| compound | symmetry | case | observed | theory | remark | result |
|---|---|---|---|---|---|---|
| RuO2 | P42/mnm | - | volume 10.45 Å³/atom (diffraction) | DFT-PBEsol | - | volume 10 Å³ per atom |
| rhombohedral Zn5CdCuSe7 | R3m | - | - | PET-OMat-S (machine-learned potential) | - | lowest optical phonon at the zone centre (negative if imaginary) 24.58 cm⁻¹ |
| trigonal La3N2S | P-3m1 | - | - | MACE-MPA-0 (machine-learned potential) | - | formation energy -1.7 eV per atom |
| Ca3Mg3Ag5Au | Cm | - | - | PET-OMat-S (machine-learned potential) | - | volume 23 Å³ per atom |
| orthorhombic Al4NiCuTa4 | Amm2 | - | - | mBEEF | doubtful: it includes the strain energy of another functional's geometry | formation energy -0.3 eV per atom |
| monoclinic SiCl4 | C2/c | at 3 GPa | SiCl4 (phase not stated) at ambient pressure: density 1.9 g/cm³ (176 K) | r2SCAN+D3(BJ) | - | lattice constant a 10.72 Å; lattice constant b 4.921 Å; lattice constant c 9.715 Å; density 2.469 g/cm³; mean distance to the nearest neighbour 2.013 Å; mean distance from the Si site to its 4 nearest neighbours 2.013 Å |
| tetragonal SnNiCu | P42/mmc | - | - | PET-OMat-S (machine-learned potential) | - | lowest optical phonon at the zone centre (negative if imaginary) 37.22 cm⁻¹ |
| chalcopyrite GaAgSe2 | - | - | band gap 1.83 eV | B1WC | - | calculated band gap 1.3 eV |
| Nb3Al2 | P4/mbm | - | - | DFT (r2SCAN) | - | elastic constant C33 261.0 GPa; elastic constant C44 124.9 GPa; Poisson's ratio (Hill average) 0.240; longitudinal speed of sound in a polycrystal 6.864 km/s; transverse speed of sound in a polycrystal 4.014 km/s; elastic Debye temperature 514.3 K |
| orthorhombic AuKS | Pnma | - | - | DFT (r2SCAN) | - | mean electronic relative permittivity 3.962; long-wavelength refractive index (mean over directions) 1.991 |
| monoclinic Cu4Li3NaS4 | C2/m | - | - | DFT-PBEsol | doubtful | mean electronic relative permittivity 8.271; long-wavelength refractive index (mean over directions) 2.876 |
| orthorhombic AuAg3La2Si4 | C222 | at 3 GPa | - | DFT-PBEsol | without LO-TO splitting | highest zone-center phonon frequency 447 cm⁻¹ |